DFT results

In the lab, Co1 O6 P2 (C2/c) shows a volume of 11.84 Å³/atom (diffraction).
Q: What does r2SCAN give for Co1 O6 P2 (space group P-31m, #162) (remark: not the ground state)?
A: The volume is 8.6 Å³ per atom.

Q: What does PBEsol give for Rb2Ag2HfTe4 (space group C2/m) (+2% biaxial strain in the (001) plane, other dimensions held)?
A: The energy relative to the unstrained cell is 5.394 meV/atom and the mean in-plane stress, positive in tension is 1.363 GPa.

Q: What does r2SCAN give for Bi2InS4I (space group C2/m) (+1.5% biaxial strain in the (001) plane)?
A: The longest distance from I to its first shell of neighbours is 4.288 Å and the strain normal to the (001) plane is -0.946 %.

Task: estimate the PBEsol+U+SOC result for GdSn3 (space group P4/mmm) (-1% uniaxial strain along [110]).
Answer: density of states within about 0.4 eV of the Fermi level 0.478 states/eV per atom, largest spin moment on one atom 6.905 μB and largest orbital moment on one atom, in size 0.005 μB

Q: What does PBEsol+D3(BJ) give for Ag1 O3 Te1 (space group P21/m, #11) (remark: doubtful: it includes the strain energy of another functional's geometry)?
A: The energy of formation is -0.79 eV per atom.

Q: What does rev-vdW-DF2 give for F2 Ge1 O3 S2 (space group P3121, #152)?
A: The mean electron mass is 0.99 electron masses.

Q: What does SevenNet-0 (machine-learned potential) give for Ag1 Co2 Ru4 (space group Imm2, #44) (remark: doubtful: it relaxed to a cell whose proportions differ from the given one's by over 8%)?
A: The volume is 14.0 Å³ per atom.

Task: estimate the PBEsol result for AgLa2O3H (space group Immm).
Answer: density of states within about 0.2 eV of the Fermi level 0.106 states/eV per atom